Simulation summary

rhombohedral HgIn₄As₄S in R3m, No. 160 by HSE06 -> calculated bandgap energy 0.32 eV
hexagonal ScGaCu₂O₄ in P6̄m2, No. 187, 2 + 2 superlattice by PBEsol -> calculated bandgap energy 0.94 eV
NaAgIn2S4 in I-4, on the lattice of NaAgGa2S4 by HSE06 -> calculated bandgap energy 2.47 eV
tetragonal Mo₇Cu in P4/mmm, No. 123 by HISS -> calculated bandgap energy 0.00 eV
trigonal AlBNP in P3m1, No. 156, +0.75% biaxial strain in the (0001) plane by PBEsol -> calculated bandgap energy 1.23 eV
cubic NaCaAs in F4̄3m, No. 216, on the lattice of NaCaP by MN15 -> calculated bandgap energy 3.42 eV
monoclinic KNa₂Au₃C₆ in C2/m, No. 12 by HSE06 -> calculated bandgap energy 2.35 eV
H2AsPZrO6 in P3m1 by DSH -> calculated bandgap energy 8.38 eV
monoclinic BF₂ in P2₁/c, No. 14 by rVV10 -> calculated bandgap energy 4.85 eV
cubic MnCo₂Al in Fm3̄m, No. 225, +1.6% biaxial strain in the (001) plane, other dimensions held by HSE12s -> calculated bandgap energy 0.00 eV
monoclinic SnWO₅ in Cm, No. 8 by DD-r2SCANH -> calculated bandgap energy 2.67 eV
tetragonal CaZnGe in P4/nmm, No. 129 by PBEsol -> calculated bandgap energy 0.00 eV
hexagonal Mg₂ScZn₆ in P6/mmm, No. 191 by r2SCAN -> calculated bandgap energy 0.00 eV
tetragonal Mg₂ZnN₂ in I4/mmm, No. 139, +1% uniaxial strain along [100] by r2SCAN+D4 -> calculated bandgap energy 0.67 eV
trigonal KBiS₂ in P3̄m1, No. 164 by HSE06 -> calculated bandgap energy 1.91 eV [experiment: KBiS2 (R-3m): band gap 1.55 eV (powder, diffuse reflectance)]
hexagonal CdSe, -2% biaxial strain in the (10-10) plane by TPSS -> calculated bandgap energy 0.76 eV [experiment: unstrained CdSe (P63mc): band gap 1.8 eV (295 K)]